Calculated properties

Measurements on LiCl (Fm-3m) at ambient pressure find an optical gap of 8.6 eV (lowest absorption peak).
Q: What does GGA-PBE give for wurtzite lithium chloride (at a pressure of 4 GPa)?
A: The calculated smallest direct gap is 6.368 eV.

Q: What does LDA give for Ta2WMoSe8 in Pmm2 (remark: doubtful)?
A: The density of states within about 0.4 eV of the Fermi level is 0.470 states/eV per atom.

Task: estimate the GGA-PBEsol result for ClCu₂N in No. 5 (constrained to the Cu₂NBr lattice).
Answer: mean Fermi velocity 2.206 10⁵ m/s

Task: estimate the rSCAN result for rhombohedral perovskite potassium niobate.
Answer: electron effective mass 0.77 m_e

Task: estimate the GGA-PBEsol result for As₂TiW in No. 44.
Answer: lattice constant a 3.329 Å, lattice constant b 3.390 Å, lattice constant c 11.39 Å, density 9.853 g/cm³, mean distance to the nearest neighbour 2.537 Å and shortest distance from As to its first shell of neighbours 2.529 Å

Task: estimate the GGA-PBE result for HfMnSi in No. 62.
Answer: volume 15.1 Å³/atom

Task: estimate the LAK result for Cd₆S₅Te in No. 156.
Answer: hole mass (harmonic mean over directions) 0.334 m_e

Task: estimate the HSE06@PBE result for Hf₄SSe₇ in No. 156.
Answer: calculated band gap 1.18 eV

Q: What does MACE-MPA-0 (machine-learned potential) give for Al₂As₇Ga₆P in No. 156?
A: The shear modulus (Hill average) is 33.75 GPa, the Young's modulus (Hill average) is 87.62 GPa, the elastic constant C11 is 119.7 GPa, the elastic constant C12 is 55.11 GPa, the elastic constant C13 is 37.84 GPa and the elastic constant C33 is 149.7 GPa.

Task: estimate the GGA-PBEsol result for LiNSr in No. 131.
Answer: volume 17.9 Å³/atom

Task: estimate the PBE+D3(BJ) result for MoS₄Zr in No. 187 (remark: doubtful).
Answer: density of states within about 0.2 eV of the Fermi level 0.172 states/eV per atom

Task: estimate the r²SCAN result for Si2CGe in Pm.
Answer: density of states within about 0.2 eV of the Fermi level 0.050 states/eV per atom